{"formula": "HfZr2TiSe8", "sg": "R3m", "case": "at 6 GPa", "xc": "DFT (PBEsol)", "calculated band gap [eV]": 0.00}
{"formula": "NiBr₂", "sg": "R-3m, rhombohedral", "xc": "hybrid DFT (HSE06)", "calculated band gap [eV]": 3.13, "experimental value": "band gap = 3.5 eV (single crystal, 100 K, photoconductivity)"}
{"formula": "InGaAl5As7", "sg": "Cm", "case": "+2% uniaxial strain along [010], other dimensions held", "xc": "DFT (PBE)", "calculated band gap [eV]": 0.94}
{"formula": "Al₂SbBi", "sg": "Pm, monoclinic", "case": "Pm order with 56% unlike pairs", "xc": "DFT (PBEsol)", "calculated band gap [eV]": 0.51}
{"formula": "Mg₂CdZnO₄", "sg": "Pm, monoclinic", "case": "+1.6% biaxial strain in the (001) plane, other dimensions held", "xc": "WC", "calculated band gap [eV]": 1.12}
{"formula": "M-type LuTaO₄", "xc": "DFT (PBEsol)", "calculated band gap [eV]": 3.99}
{"formula": "Cs2AgLaCl6", "sg": "Fm-3m", "xc": "DFT (PBEsol)", "calculated band gap [eV]": 3.60}
{"formula": "La₃Ti₂FeO₉", "sg": "P4/mmm, tetragonal", "xc": "hybrid DFT (HSE06)", "calculated band gap [eV]": 0.00}